First-principles data

Hf3V2Se10 [P-3m1, #164], -3% (0001) biaxial strain / PBE+D3(BJ) / DOS spin polarization near E_F 41.10 % / mean in-plane normal stress in the tension-positive convention -3.863 GPa
mawbyite (H2PbFe2As2O10), -3% equibiaxial strain in (100), other strain components zero / DFT-PBE / DOS spin polarization near E_F -20.28 % / maximum spin magnetic moment on a single atom 3.713 Bohr magnetons / mean in-plane normal stress in the tension-positive convention -6.855 GPa
Mn2FeCo [Immm, #71], +0.8% (001) biaxial strain / DFT-PBEsol / DOS spin polarization near E_F 35.82 % / mean in-plane normal stress in the tension-positive convention 3.359 GPa
TiTaRuCo [F-43m], at 2 GPa / DFT-PBE (remark: doubtful) / DOS spin polarization near E_F 27.99 %
hexagonal MnTe / DFT-PBE (remark: not the ground state) / DOS spin polarization near E_F -6.59 % / maximum spin magnetic moment on a single atom 3.830 Bohr magnetons [observed: ordered moment = 5 μB (NiAs type, for Mn)]
Sr2Ir2O5 [P4/mmm] / DFT-PBEsol / DOS spin polarization near E_F -24.44 % / maximum spin magnetic moment on a single atom 0.473 Bohr magnetons
BaSrTiRuO6 [P4mm, #99], -1.5% (110) biaxial strain / DFT-PBE (remark: doubtful) / DOS spin polarization near E_F 9.92 % / maximum spin magnetic moment on a single atom 0.255 Bohr magnetons
Fe4Se3Te [Pmm2], +2% biaxial strain in the (001) plane / DFT-PBEsol (remark: doubtful) / DOS spin polarization near E_F -43.63 % / total energy per atom referenced to zero strain 5.601 meV/atom
C1b MnPtSb / DFT-PBEsol / DOS spin polarization near E_F 74.60 % / maximum spin magnetic moment on a single atom 3.798 Bohr magnetons [observed: ordered moment = 4.02 μB (for Mn, XMCD sum rules)]
MnFeNiO4 [Imma, #74] / DFT-PBEsol (remark: doubtful: the average over energy may be far from the value at the Fermi level itself, and can even change the other way) / DOS spin polarization near E_F 69.84 %
DyNbS4 [I-4m2, #119], at a pressure of 3 GPa / DFT-PBEsol / DOS spin polarization near E_F -94.34 % / maximum spin magnetic moment on a single atom 4.799 Bohr magnetons
Ba2VRuO6 [P4/mmm, #123], sheared by +1.2% between the [100] and [001] axes / DFT-r2SCAN (remark: doubtful) / DOS spin polarization near E_F 2.99 %
Mg2LaNi9 [R-3m, #166], +1% equibiaxial strain in (0001), other strain components zero / DFT-PBEsol (remark: doubtful) / DOS spin polarization near E_F -24.26 %
Pt4GeV [P-6m2, #187], -2.4% (0001) biaxial strain / LAK / DOS spin polarization near E_F 47.83 % / maximum spin magnetic moment on a single atom 1.405 Bohr magnetons
VTaO4 [Cmmm, #65] / DFT-r2SCAN / DOS spin polarization near E_F 98.75 % / maximum spin magnetic moment on a single atom 1.537 Bohr magnetons
TiVO4 [Imm2, #44] / DFT-r2SCAN (remark: doubtful: differences from other cells or methods may come from unequal k-meshes, smearings or other settings) / DOS spin polarization near E_F 99.99 %